Computed values

ZrNa4CO6(100) surface in No. 5, 9.3 Å thick
functional: LDA
ionization energy: 4.5 eV

ordered W0.5Mo0.5(010) surface in No. 65, 6.7 Å thick
functional: vdW-DF
remark: doubtful: it includes the strain energy of another functional's geometry
γ_surf: 3.0 J/m^2

CuZrSiP in No. 129
functional: WC
density of states N(E) averaged over approximately E_F ± 0.2 eV: 0.168 states/eV per atom

tetragonal ZrOS in P4/nmm, As substituting for S, 1 in 8
functional: r2SCAN
remark: doubtful: the moment doesn't fit the electron count, so bands are partly filled on this k-mesh
total spin magnetic moment of the cell: 0.555 μ_B
maximum local spin moment: 0.114 μ_B

Mg2Ge2AsP3 in C2
functional: PBE
hole effective mass m_h* harmonically averaged over directions: 0.237 m_e
E_mix (ref. MgGeP2 and MgGeAs2, both I-42d): 2.550 meV atom⁻¹

tetragonal WSi2(101) surface, 6.0 Å thick
functional: PBE
average distance from each atom to its closest neighbor: 2.554 Å
vertical distance between the film's topmost and bottommost nuclei: 4.735 Å
shortest interatomic distance: 2.546 Å

MoVTaO8, atomically thin sheet
functional: r²SCAN+D3(BJ)
calculated E_g: 1.8 eV

CuPt-ordered InAs0.5Sb0.5, substitutional tin on the antimony site (Sn_Sb), 1 of 7 replaced
functional: r2SCAN
density of states N(E) averaged over approximately E_F ± 0.4 eV: 0.135 states/eV per atom

CdPtSb3 in No. 107, atomically thin sheet, 2L
functional: LDA
calculated E_g: 0.0 eV

Hf2CSn MAX phase, substitutional sulfur on the carbon site (S_C), 1 of 8 replaced
functional: r2SCAN
length of lattice vector a: 3.339 Å
length of lattice vector c: 14.55 Å
mean dopant–neighbour distance over the 6 closest atoms: 2.442 Å
volume change per atom: 1.660 %

GeCSi6O16 in No. 81
functional: revPBE
electron band mass: 3.14 m_e

YCrO3 in Pnma
functional: PBEsol
remark: not the ground state
net magnetization: 0.6 μB per atom

Al3BP4 in No. 215
functional: PBEsol
E_mix (ref. AlP and BP, both F-43m): 158.9 meV atom⁻¹

ordered HfSTe0.5Se0.5 in No. 156, neutral antisite selenium on the tellurium sublattice (Se_Te) (site 1 of 2), 36-atom supercell, referenced to the pure elements
functional: PBE+D3(BJ)
formation energy: -0.8 eV

zinc-blende CdTe in F-43m, (110) surface, 20.6 Å film
functional: RPBE
ionization energy: 5.1 eV
observed: ionisation energy 5.78 eV ((110) face)

NiFe2(10-10) surface in No. 164, 14.0 Å thick
functional: PBE
vacuum work function: 4.3 eV